DFT results

Task: estimate the LDA result for InAu3O6 in P-1.
Answer: reciprocal of the direction-averaged inverse hole effective mass 1.890 mₑ

Q: What does rVV10 give for triclinic C20H14N4 in P-1, #2 (external pressure of 3 GPa)?
A: The calculated energy gap is 1.68 eV.

Task: estimate the HSE06 result for MnAu3 in I4/mmm (remark: not the ground state; doubtful: it includes the strain energy of another functional's geometry).
Answer: formation energy from the elements -0.24 eV per atom

Q: What does r2SCANh give for CaSnS2 in R-3m (remark: doubtful: it includes the strain energy of another functional's geometry)?
A: The energy relative to the ordered P4/mmm structure is 41.69 meV atom⁻¹.

Task: estimate the vdW-DF3-opt1 result for rhombohedral TaCu in R-3m, #166.
Answer: formation energy from the elements 0.26 eV per atom

Task: estimate the HSE06 result for MgAl2O4 spinel in Fd-3m (-0.75% uniaxial strain along [111]).
Answer: calculated direct band gap 7.215 eV, median of the optical transition energies 15.14 eV, energy difference ΔE with respect to the unstrained lattice 0.669 meV atom⁻¹ and uniaxial tensile stress (negative in compression) -2.785 GPa

Q: What does MS-PBEl give for rhombohedral RuNiF6 in R-3, #148?
A: The formation energy from the elements is -1.71 eV per atom.

Q: What does LDA give for Cd3PbSeTe3 in P3m1?
A: The calculated direct band gap is 0.484 eV.

Q: What does TASK give for monoclinic C2H6Zn in P2_1/c, #14 (external pressure of 2 GPa)?
A: The CBM effective mass is 0.94 mₑ.

Q: What does MACE-MPA-0 (machine-learned potential) give for LiNbS3 in R-3?
A: The modulus of rigidity (Hill average) is 17.45 GPa, the E_Hill is 44.00 GPa, the elastic constant C11 is 62.40 GPa, the elastic constant C12 is 19.26 GPa, the elastic constant C13 is 15.50 GPa and the elastic constant C33 is 52.17 GPa.

Task: estimate the HSE06 result for orthorhombic La2Ag3Al in Fmmm, #69.
Answer: density of states within about 0.4 eV of the Fermi energy 0.653 states/eV per atom

Task: estimate the HISS result for C5H5BrClN in Pca21 (at 0.5 GPa) (remark: doubtful).
Answer: reciprocal of the direction-averaged inverse hole effective mass 3.698 mₑ

Task: estimate the PBEsol result for keatite (SiO2) in P4_32_12, #96 ([001] axis strained uniaxially by +1.5%).
Answer: CBM effective mass 0.54 mₑ
When SiO2 (amorphous) is measured, the electron mass is 0.5 m_e (film, tunnelling effective mass, thermally grown thin oxide, Fowler-Nordheim tunnelling).

Q: What does MS-PBEl give for trigonal Ti3MoCo2 in P-3m1, #164?
A: The density of states within about 0.2 eV of the Fermi energy is 0.473 states/eV per atom.

Task: estimate the rVV10 result for L21 TiCo2Al.
Answer: θ_D from the mean sound velocity 559.7 K

Task: estimate the mBEEF result for rhombohedral Ba2CoB2O6 in R-3m, #166 (biaxial ε_∥ = +2.4%, (0001) plane).
Answer: spin polarization near the Fermi level -100 % and largest local spin magnetic moment μ_spin 2.664 μ_B

Q: What does PBEsol give for monoclinic Zr2TiMoSi4 in Pm, #6?
A: The V/N is 15.7 Å3/atom.

Task: estimate the LDA result for cubic Ni2VAl in Fm-3m, #225.
Answer: V/N 11.5 Å3/atom

Q: What does SCAN give for tetragonal V3PdCu in I4mm, #107 (biaxial ε_∥ = +3%, (001) plane)?
A: The density of states within about 0.2 eV of the Fermi energy is 0.798 states/eV per atom.

Task: estimate the HSE06+D3(BJ) result for monoclinic C14H8S6 in P2_1/c, #14 (external pressure of 4 GPa) (remark: doubtful: the cell isn't fully relaxed).
Answer: lowest zone-centre optic mode frequency (negative when imaginary) 22.46 cm⁻¹

Task: estimate the DSH result for monoclinic C10H16N4O4 in P2_1/c, #14 (external pressure of 3 GPa).
Answer: calculated direct band gap 6.870 eV

Q: What does MACE-MPA-0 (machine-learned potential) give for Ag3In2Sn3 in R-3m?
A: The K_0 is 48 GPa.

Q: What does r²SCAN give for ZnPb4Se4Te in I4mm?
A: The V/N is 29.3 Å3/atom.

Q: What does SCAN give for tetragonal W2RuPt in P4/mmm, #123 (with the lattice vectors of W2RuNi) (remark: doubtful)?
A: The density of states within about 0.2 eV of the Fermi energy is 0.381 states/eV per atom.

Task: estimate the r2SCAN+rVV10 result for monoclinic SnGeSSe in P2_1/m, #11 (biaxial ε_∥ = -2%, (001) plane).
Answer: energy difference ΔE with respect to the unstrained lattice 6.148 meV atom⁻¹ and average in-plane stress (tensile positive) -2.019 GPa

Q: What does PBEsol give for CsAgGeF6 in P312?
A: The calculated direct band gap is 2.852 eV.

Q: What does r²SCAN give for Ta in Im-3m (+0.5% biaxial strain in the (111) plane)?
A: The a-axis length is 3.310 angstrom, the D_calc is 16.58 g/cm^3, the mean nearest-neighbour (NN) spacing is 2.846 angstrom, the minimum first-shell distance around Ta is 2.846 angstrom, the distance from Ta to its farthest first-shell neighbor is 2.873 angstrom and the out-of-plane strain normal to (111) is -0.540 %.
In the lab, unstrained Ta (Im-3m) shows a = 3.303 Å (293 K, X-ray diffraction) and a density of 16600 kg/m³ (at STP).

Q: What does r²SCAN give for B2 NiMn in Pm-3m (+0.5% biaxial strain in the (001) plane)?
A: The V/N is 12.5 Å3/atom.
As measured, unstrained NiMn (Pm-3m) has a volume of 13.23 Å³/atom (diffraction).

Q: What does PET-OMAD-S (machine-learned potential) give for rhombohedral Al4BP5 in R3m, #160 (remark: without LO-TO splitting)?
A: The maximum zone-center phonon frequency (no LO-TO splitting) is 699 cm⁻¹.

Task: estimate the r²SCAN result for monoclinic HfZrTiNi4As3P in Pm, #6 (remark: doubtful: the average over energy may be far from the value at the Fermi level itself, and can even change the other way).
Answer: density of states within about 0.4 eV of the Fermi energy 0.369 states/eV per atom

Task: estimate the r²SCAN result for orthorhombic LaYPt4Ni6 in Immm, #71 (opposite spins on successive (010) layers) (remark: doubtful).
Answer: total energy relative to the FM-initialised calculation 19.38 meV per Ni atom

Q: What does r2SCAN50 give for monoclinic Zn2Sb2O7 in C2/m, #12?
A: The calculated direct band gap is 6.936 eV.